tetragonal Sc₂NiAg (space group P4/mmm, tetragonal) by rSCAN -> mean atomic volume 17.7 A^3/atom
tetragonal CaZrIr₂ (space group P4/mmm, tetragonal), -4.5% biaxial strain in the (001) plane by MACE-MPA-0 (machine-learned potential) -> mean atomic volume 18.6 A^3/atom
trigonal LaPt₂PdSi₂ (space group P3̄m1, trigonal) by DFT-PBEsol -> mean atomic volume 17.7 A^3/atom
Cd3Ag (space group Cmmm) by DFT (LDA) -> mean atomic volume 18.5 A^3/atom
tetragonal Sc₃AgGa₂ (space group P4/mmm, tetragonal) by PET-OMat-S (machine-learned potential) (remark: doubtful: it relaxed to a cell whose proportions differ from the given one's by over 8%) -> mean atomic volume 19.3 A^3/atom
monoclinic Ti₂NbMo₅ (space group C2/m, monoclinic) by DFT-PBEsol -> mean atomic volume 15.6 A^3/atom
trigonal CV₂ (space group P3̄m1, trigonal) by GFN1-xTB (tight binding) -> mean atomic volume 10.8 A^3/atom [expt.: CV2 (Pbcn): volume 10.99 Å³/atom (diffraction)]
orthorhombic lanthanum diselenide (space group Immm, orthorhombic), +0.75% biaxial strain in the (010) plane by r2SCAN0+SOC -> mean atomic volume 30.0 A^3/atom
orthorhombic SrIn₅Pd₂ (space group Immm, orthorhombic) by r2SCAN+D3(BJ) -> mean atomic volume 23.2 A^3/atom
hexagonal Hf₃NbN₄ (space group P6̄m2, hexagonal) by DFT-HSE06 -> mean atomic volume 11.3 A^3/atom
tetragonal ordered Mg₀.₆Zn₀.₄Te (space group I4̄m2, tetragonal), +2.25% uniaxial strain along [001] by DFT (LDA) -> mean atomic volume 30.8 A^3/atom
CuAu-ordered Al₀.₅Ga₀.₅N (space group P4̄m2, tetragonal) by MS0 -> mean atomic volume 10.9 A^3/atom
tetragonal Cu₂OSe (space group I4̄2d, tetragonal) by DFT-HSE06 -> mean atomic volume 15.2 A^3/atom
Ti4GaB2S (space group P-6m2) by TM -> mean atomic volume 13.8 A^3/atom
AgNi2In (space group P63/mmc) by DFT-PBEsol -> mean atomic volume 14.8 A^3/atom
half-Heusler ErPdSb by DFT-PBEsol -> mean atomic volume 23.0 A^3/atom